Computed values

* N5 Nb3 Ta2 (space group Immm, No. 71): r²SCAN a-axis length 3.080 Å, lattice parameter b 4.361 Å, c 16.00 Å, crystal density 10.98 g/cc, average nearest-neighbor distance 2.173 Å
* Al1 Ga1 O3 (space group Pmn2_1, No. 31), -0.5% (001) biaxial strain: GGA-PBEsol a-axis length 3.045 Å, lattice parameter b 4.666 Å, c 9.863 Å, crystal density 3.429 g/cc, average nearest-neighbor distance 1.742 Å, minimum first-shell distance around Al 1.682 Å
* Ag2Cu3Se4 (space group P-43m): GGA-PBEsol a-axis length 5.741 Å, crystal density 6.339 g/cc, average nearest-neighbor distance 2.482 Å, minimum first-shell distance around Se 2.476 Å, maximum distance from Se to its first-shell neighbors 2.496 Å
* RuCo3Si8 (space group Cmmm): LDA a-axis length 7.536 Å, lattice parameter b 10.88 Å, c 3.745 Å, crystal density 5.435 g/cc, average nearest-neighbor distance 2.289 Å
* TiNbAlC (space group P-3m1), +3.6% uniaxial strain along [0001]: r²SCAN a-axis length 3.058 Å, c 14.36 Å, crystal density 5.133 g/cc, average nearest-neighbor distance 2.346 Å, minimum first-shell distance around Ti 2.116 Å, maximum distance from Ti to its first-shell neighbors 2.116 Å
* marcasite-type OsSb2, ε_[100] = -2%, uniaxial: r²SCAN a-axis length 5.847 Å, lattice parameter b 6.756 Å, c 3.268 Å, crystal density 11.16 g/cc, average nearest-neighbor distance 2.639 Å, minimum first-shell distance around Sb 2.639 Å; vs observed: OsSb2 (Pnnm): a = 5.938, b = 6.696, c = 3.204 Å (298 K, diffraction, on the paper's own axes); unstrained OsSb2 (loellingite, Pnnm): density = 11.291 g/cm³
* Ge4 S1 Se3 (space group Pm, No. 6): r2SCAN+rVV10 a-axis length 4.517 Å, lattice parameter b 3.756 Å, c 10.87 Å, crystal density 5.038 g/cc, average nearest-neighbor distance 2.505 Å, lattice angle β of the conventional cell 90.32 degrees
* Nb1 O6 Zr2 (space group Immm, No. 71): GGA-PBEsol a-axis length 3.562 Å, lattice parameter b 5.008 Å, c 10.69 Å, crystal density 6.468 g/cc, average nearest-neighbor distance 2.161 Å
* Cd1 Se2 Zn1 (space group R3m, No. 160), +1% (0001) biaxial strain: LDA a-axis length 4.130 Å, c 20.09 Å, crystal density 5.637 g/cc, average nearest-neighbor distance 2.472 Å, minimum first-shell distance around Cd 2.580 Å, maximum distance from Cd to its first-shell neighbors 2.602 Å
* Co1 O6 Ta2 (space group C2/m, No. 12): GGA-PBEsol a-axis length 9.797 Å, lattice parameter b 3.753 Å, c 6.503 Å, crystal density 7.942 g/cc, average nearest-neighbor distance 1.881 Å, lattice angle β of the conventional cell 115.3 degrees
* Mo1 O6 W1 (space group Pmm2, No. 25), ε_[001] = +0.75%, uniaxial: GGA-PBEsol a-axis length 3.762 Å, lattice parameter b 7.479 Å, c 3.982 Å, crystal density 5.569 g/cc, average nearest-neighbor distance 1.816 Å, minimum first-shell distance around W 1.762 Å
* wurtzite CdSe (space group P63mc): r²SCAN a-axis length 4.343 Å, c 7.083 Å, crystal density 5.492 g/cc, average nearest-neighbor distance 2.657 Å; vs observed: a = 4.299, c = 7.015 Å (300 K), density = 5.74 g/cm³ (300 K)
* Ca1 Cd1 S3 Zn1 (space group P3m1, No. 156), +1% (0001) biaxial strain: GGA-PBE a-axis length 4.186 Å, c 10.27 Å, crystal density 3.346 g/cc, average nearest-neighbor distance 2.492 Å, minimum first-shell distance around Cd 2.556 Å, maximum distance from Cd to its first-shell neighbors 2.564 Å
* As1 Ga1 Sn2 Y2 (space group Amm2, No. 38), ε_[100] = -0.8%, uniaxial: GGA-PBE a-axis length 6.118 Å, lattice parameter b 4.424 Å, c 10.70 Å, crystal density 6.423 g/cc, average nearest-neighbor distance 2.973 Å, minimum first-shell distance around Y 2.932 Å
* 4H-SiC (space group P6_3mc, No. 186), external pressure of 6 GPa: GGA-PBEsol a-axis length 3.051 Å, c 9.988 Å, crystal density 3.307 g/cc, average nearest-neighbor distance 1.868 Å, minimum first-shell distance around C 1.867 Å, maximum distance from C to its first-shell neighbors 1.878 Å; vs observed: SiC (4H, P63mc) at ambient pressure: a = 3.08 Å (may contain about 1 at% Al, X-ray diffraction); SiC (mixed 4H and 6H, P63mc) at ambient pressure: density = 3.21 g/cm³ (ceramic, sintered with 1.5 wt% C added, about 0.6 wt% O in powder)
* SrCaCu2O4 (space group I4/mmm), -0.5% biaxial strain in the (001) plane: GGA-PBE a-axis length 5.511 Å, c 6.710 Å, crystal density 5.194 g/cc, average nearest-neighbor distance 2.104 Å, minimum first-shell distance around O 1.949 Å, maximum distance from O to its first-shell neighbors 1.949 Å
* Mo1 S1 Se1 (space group P-6m2, No. 187), -0.8% (0001) biaxial strain: PBE+D3(BJ) a-axis length 3.185 Å, c 12.44 Å, crystal density 6.293 g/cc, average nearest-neighbor distance 2.459 Å, minimum first-shell distance around Se 2.511 Å, maximum distance from Se to its first-shell neighbors 2.511 Å
* Nb2 O8 Ta1 W1 (space group Cmm2, No. 35): GGA-PBEsol a-axis length 6.944 Å, lattice parameter b 6.975 Å, c 5.706 Å, crystal density 8.154 g/cc, average nearest-neighbor distance 2.001 Å
* O2 Si1 (space group Ima2, No. 46), +2% (001) biaxial strain: GGA-PBEsol a-axis length 10.06 Å, lattice parameter b 8.787 Å, c 5.177 Å, crystal density 1.744 g/cc, average nearest-neighbor distance 1.621 Å, minimum first-shell distance around O 1.618 Å; vs observed: unstrained O2 Si1 (hexagonal): density = 2650 kg/m³, or 2.65 g/cm³ (298 K)
* Cu1 O1 S1 Y1 (space group Pmm2, No. 25), external pressure of 15 GPa: GGA-PBEsol a-axis length 3.677 Å, lattice parameter b 4.177 Å, c 3.830 Å, crystal density 5.661 g/cc, average nearest-neighbor distance 2.096 Å, maximum distance from Cu to its first-shell neighbors 2.258 Å
* In1 N3 Sc1 Y1 (space group P3m1, No. 156): GGA-PBEsol a-axis length 3.317 Å, c 7.934 Å, crystal density 6.386 g/cc, average nearest-neighbor distance 2.302 Å, minimum first-shell distance around In 2.323 Å, maximum distance from In to its first-shell neighbors 2.353 Å
* H1 Na1 O5 Ti2 (space group Cm, No. 8): r2SCAN+D3(BJ) a-axis length 18.20 Å, lattice parameter b 3.663 Å, c 3.036 Å, crystal density 3.307 g/cc, average nearest-neighbor distance 1.702 Å, lattice angle β of the conventional cell 97.64 degrees
* Ga4PAs3 (space group Pm), at 1.5 GPa: GGA-PBEsol a-axis length 6.467 Å, lattice parameter b 3.924 Å, c 6.793 Å, crystal density 5.150 g/cc, average nearest-neighbor distance 2.388 Å, minimum first-shell distance around As 2.414 Å
* ScB7N8 (space group Cm): PBE+D3(BJ) a-axis length 14.66 Å, lattice parameter b 2.569 Å, c 8.657 Å, crystal density 2.566 g/cc, average nearest-neighbor distance 1.478 Å, lattice angle β of the conventional cell 112.5 degrees
* Ge2 Ni2 Si1 (space group P6_3/mmc, No. 194): GGA-PBE a-axis length 3.792 Å, c 11.58 Å
* Sb2AsPO10 (space group C2), -0.75% uniaxial strain along [001]: GGA-PBE a-axis length 6.857 Å, lattice parameter b 8.482 Å, c 7.135 Å, crystal density 4.510 g/cc, average nearest-neighbor distance 1.721 Å, minimum first-shell distance around P 1.553 Å
* Bi2 S1 Te2 (space group R3m, No. 160), external pressure of 1.5 GPa: PBE+D3(BJ) a-axis length 4.228 Å, c 28.51 Å, crystal density 7.962 g/cc, average nearest-neighbor distance 2.952 Å, minimum first-shell distance around Te 3.014 Å, maximum distance from Te to its first-shell neighbors 3.256 Å; vs observed: Bi2 S1 Te2 (tetradymite, R-3m) at ambient pressure: density = 7.3 g/cm³
* RuCoNi2Si8 (space group R3m), at 4 GPa: GGA-PBEsol a-axis length 3.776 Å, c 37.84 Å, crystal density 5.353 g/cc, average nearest-neighbor distance 2.296 Å, minimum first-shell distance around Ru 2.360 Å, maximum distance from Ru to its first-shell neighbors 2.487 Å
* Ge1 Ni3 Pt1 Si3 (space group Pm, No. 6), +0.8% (001) biaxial strain: GGA-PBE a-axis length 5.382 Å, lattice parameter b 3.483 Å, c 5.783 Å, crystal density 8.090 g/cc, average nearest-neighbor distance 2.347 Å, minimum first-shell distance around Si 2.338 Å
* Ru1 S4 Ti1 (space group Cmmm, No. 65), external pressure of 10 GPa: GGA-PBEsol a-axis length 7.650 Å, lattice parameter b 7.695 Å, c 3.402 Å, crystal density 4.596 g/cc, average nearest-neighbor distance 2.278 Å, minimum first-shell distance around Ru 2.265 Å
* Cd1 O2 Zn1 (space group P3m1, No. 156), -1.5% (0001) biaxial strain: GGA-PBEsol a-axis length 3.332 Å, c 17.14 Å, crystal density 6.344 g/cc, average nearest-neighbor distance 2.026 Å, minimum first-shell distance around Zn 1.932 Å, maximum distance from Zn to its first-shell neighbors 2.019 Å
* TiO2(B) (space group C2/m, No. 12), -3% (001) biaxial strain: LDA a-axis length 11.71 Å, lattice parameter b 3.594 Å, c 6.637 Å, crystal density 3.959 g/cc, average nearest-neighbor distance 1.816 Å, minimum first-shell distance around Ti 1.756 Å; vs observed: TiO2 (C2/m): a = 12.179, b = 3.741, c = 6.525 Å (powder, diffraction, on the paper's own axes); unstrained TiO2 (TiO2(B), monoclinic, C2/m): density = 3.73 g/cm³